DFT results

DFT-LDA predicts that Pb2InNbO6 (lead indium niobium oxide) (P4/mmm, no. 123) has a computed min. direct gap of 1.599 eV.
DFT (PBE) gives wurtzite ZnSe (+3% (0001) biaxial strain, out-of-plane dimension fixed) an E_strain of 15.46 meV atom⁻¹ and a half-trace of the in-plane stress tensor (compression negative) of 3.590 GPa.
DFT (PBE) gives Ba2ZnBiSb (Ima2) (+2.4% biaxial strain in the (100) plane) a m_h* (harmonic average over directions) of 0.174 m_0, an E_strain of 8.280 meV atom⁻¹ and a half-trace of the in-plane stress tensor (compression negative) of 1.403 GPa.
DFT (PBEsol) predicts that AuCu5I6 (P3m1) (+1% biaxial strain in the (11-20) plane) has an E_strain of 1.118 meV atom⁻¹ and a half-trace of the in-plane stress tensor (compression negative) of 0.668 GPa.
WC gives alpha-Li2O (+2.4% isotropic strain within the (110) plane) (remark: without LO-TO splitting) a highest phonon wavenumber at q = 0 (without LO–TO splitting) of 521 1/cm. In experiments on unstrained Li2O (antifluorite, Fm-3m), the highest zone-centre phonon is 520 cm⁻¹ (powder, Raman spectroscopy).
rSCAN predicts that an atomically thin sheet of CdI2 (cadmium iodide) has a VBM depth below vacuum of 6.74 eV.
PET-MAD-S 1.6+D3(BJ) (machine-learned potential) predicts that defect chalcopyrite In2ZnSe4 has a volume of 26.7 Å³/atom. In experiments on it, the volume is 26.60 Å³/atom (diffraction).
DFT (PBE) predicts that intermetallic Fe2Pd (I4/mmm, no. 139) has a net magnetic moment μ of 1.94 μB/atom.